Calculated properties

## B2 PdCu [Pm-3m]
WC results
V/N: 13.1 A^3/atom
experimental value: volume = 13.34 Å³/atom (diffraction)

## AgHg₂AlS₄ [I-42m, No. 121]
SOGGA11-X results
calculated band gap Eg: 3.37 eV

## LiAgAl₂Se₃Te [P1, No. 1]
r2SCAN results
average nearest-neighbor distance around Ag (CN = 4): 2.701 angstrom

## Fe₃RuGa₁₂ [Amm2, No. 38]
PET-OMat-S+D3(BJ) (machine-learned potential) results
B0: 114 GPa

## Mo₂Al₃ [P4/m, No. 83]
r2SCAN results
theoretical density: 6.001 g cm⁻³
⟨dNN⟩: 2.580 angstrom
a-axis lattice constant: 6.439 angstrom
c lattice constant: 3.642 angstrom
Mo-site bond length averaged over the 12 nearest neighbours: 2.806 angstrom

## Hf₃TaCN₃ [Pm-3m, No. 221]
r2SCAN results
B0: 295 GPa

## SrYAu₂Zn₂ [P-3m1, No. 164]
LDA results
V/N: 21.1 A^3/atom

## PdNiGe [P4/nmm, No. 129], -0.5% uniaxial strain along [001]
r2SCAN results
calculated band gap Eg: 0.00 eV

## AgCu₂Sn [P4mm, No. 99]
r2SCAN-L results
enthalpy of formation: 0.14 eV/atom

## wurtzite ZnS [P6₃mc, No. 186], +1.5% shear strain between [0001] and [1-100]
r2SCAN results
⟨dNN⟩: 2.332 angstrom
shortest S–neighbor distance in the first coordination shell: 2.331 angstrom
longest center-to-vertex distance in the S coordination polyhedron: 2.337 angstrom

## MgSc₂Pd₃ [P4/mmm, No. 123], +3.6% uniaxial strain along [110]
PBEsol results
energy relative to the unstrained structure: 8.672 meV/atom
longitudinal stress in uniaxial tension (+) or compression (−): 4.579 GPa

## InAl₇As₅Bi₃ [R3m, No. 160]
PET-OMat-S+D3(BJ) (machine-learned potential) results
B0: 56 GPa

## Na3WO3F3 [R3]
r2SCAN results
calculated lowest direct band-gap energy E_dir: 5.227 eV

## In₄SbBi₃ [P-43m, No. 215]
optB88-vdW results
remark: without LO-TO splitting
highest optical phonon frequency at Γ: 146 cm^-1

## Li₂CdSnTe₂Se₂ [Fmm2, No. 42]
PBEsol results
remark: doubtful
effective mass of electrons: 0.23 m_e

## Mg₂HfTaN₄ [P2/m, No. 10]
r2SCAN results
V/N: 10.8 A^3/atom

## MnFeSe₂ [P-4m2, No. 115]
r2SCAN+rVV10 results
enthalpy of formation: -0.28 eV/atom

## TiMo₂Al₂ [P4/mbm, No. 127]
MACE-MPA-0 (machine-learned potential) results
lowest zone-center optical phonon frequency (negative if imaginary): 70.88 cm^-1

## AgCd₂GaSe₂S₂ [Fmm2, No. 42]
LDA results
V/N: 23.9 A^3/atom

## Hf₃Si₃N₈ [R-3m, No. 166]
r2SCAN+rVV10 results
V/N: 10.7 A^3/atom

## NaLiTeO4 [I-4]
HSE06 results
lowest zone-center optical phonon frequency (negative if imaginary): 142.7 cm^-1

## LiO2Cl [Cmcm], at 1 GPa
GW (G₀W₀@HSE06) results
calculated lowest direct band-gap energy E_dir: 7.730 eV

## ZrGe [Fm-3m, No. 225]
r2SCAN results
near-Fermi-level density of states (DOS, window half-width ≈ 0.2 eV): 0.220 states/eV per atom
Fermi-surface average of vF: 5.062 10⁵ m/s
orientationally averaged unscreened plasma frequency: 2.669 eV
bulk resistivity × MFP, directional mean: 38.27 10⁻¹⁶ Ω m²

## HfSiO4 [I41/amd], +2% biaxial strain in the (100) plane, other dimensions held
RS-DDH results
calculated band gap Eg: 7.86 eV
experimental value: unstrained HfSiO4 (amorphous): band gap = 6.0 eV

## L13 Pt₃Cu
SOGGA results
enthalpy of formation: -0.11 eV/atom

## Al₃GaO₆ [Pc, No. 7]
PET-OMat-S (machine-learned potential) results
V/N: 8.9 A^3/atom

## TiWO₅ [Amm2, No. 38]
PBEsol results
enthalpy of formation: -2.49 eV/atom

## CaSnN₂ [I-42d, No. 122]
PBEsol results
effective mass of electrons: 0.24 m_e

## HgPbO3 [R3c]
MACE-MPA-0 (machine-learned potential) results
elastic stiffness coefficient c44: 39.39 GPa
maximum zone-centre vibrational frequency of the computational cell: 561.2 cm^-1
Poisson's ratio from the Hill-averaged bulk and shear moduli: 0.335
longitudinal acoustic velocity (polycrystalline average): 3.960 km s⁻¹
transverse acoustic velocity vT in polycrystalline form: 1.972 km s⁻¹
ΘD (elastic): 268.4 K

## SiGe2P3 [P-1]
r2SCAN+D3(BJ) results
maximum zone-centre vibrational frequency of the computational cell: 488.2 cm^-1
enthalpy of mixing ΔH_mix from the R-3m end members SiP and GeP: 1.000 meV/atom

## K₂AgAuH₆ [I4/mmm, No. 139]
HSE06 results
calculated band gap Eg: 2.62 eV

## AgZnSn [F-43m, No. 216]
HSE06 results
lowest zone-center optical phonon frequency (negative if imaginary): 95.17 cm^-1